Calculated properties

Within HSE06, CuMg2AlSe4 (I-42m, #121) is found to have a calculated Eg of 2.74 eV.

Within HSE06, NaGaP (P-3m1) is found to have a calculated Eg of 0.00 eV.

Within HSE06, PtCrO4 (Cmmm, #65) is found to have a calculated Eg of 0.17 eV.

Within r2SCAN, K3Ir2H9 (P63/mmc, #194) is found to have a calculated Eg of 2.57 eV.

manganese aluminium boride MAB phase (spin-restricted) was studied in r2SCAN, where its calculated Eg equals 0.00 eV. In the lab, Mn2AlB2 (Cmmm) shows a band gap of 0 eV (metallic, no gap).

Within HSE06, Na2Sn2O3 (I213, #199) is found to have a calculated Eg of 0.53 eV.

KMgPO4·6H2O (P21, #4) was studied in HSE06, where its calculated Eg equals 6.65 eV.

NaBaScSi2O7 (P21/m, #11) was studied in HSE06, where its calculated Eg equals 6.39 eV.

AcSi (Pnma) was studied in r2SCAN, where its calculated Eg equals 0.00 eV.

Within r2SCAN, ordered ZrSb0.5P0.5 (P63/mmc, #194) is found to have a calculated Eg of 0.00 eV.

NaSi (C2/c) was studied in HSE06, where its calculated Eg equals 1.63 eV.

Within r2SCAN, Fe2Co (I4/mmm, #139) is found to have a calculated Eg of 0.00 eV.

Ba3SrCa2Mo2O12 (P-4m2) was studied in HSE06, where its calculated Eg equals 3.44 eV.

Within HSE06, Zn3Al2Te6 (C2) is found to have a calculated Eg of 2.29 eV.

RuSi2 (Cmce, #64) was studied in r2SCAN, where its calculated Eg equals 0.78 eV.

Within HSE06, BiSb3S6 (P21/m, #11) is found to have a calculated Eg of 1.40 eV.

orthorhombic YMO was studied in HSE06, where its calculated Eg equals 2.72 eV. In experiments on YMnO3 (P63cm), the optical gap is 1.35 eV (powder, absorption edge).

Within r2SCAN+rVV10, In2GeSe (I-42d, #122) is found to have a calculated Eg of 0.22 eV.

LiCaAsO4 (Cmcm, #63) was studied in r2SCAN, where its calculated Eg equals 4.39 eV.

Cr5B2P (I4/mcm) was studied in r2SCAN, where its calculated Eg equals 0.00 eV.

SrCoRuO5 (P21/c, #14) was studied in r2SCAN, where its calculated Eg equals 0.36 eV.

Within r2SCAN+rVV10, Ca4As2S (I-42d) is found to have a calculated Eg of 1.99 eV.

SrTeO4 (Pbcn) was studied in DD-r2SCANH with spin-orbit coupling, where its calculated Eg equals 6.15 eV.

Li4BaBi2 (R-3m, #166) was studied in HSE06, where its calculated Eg equals 0.86 eV.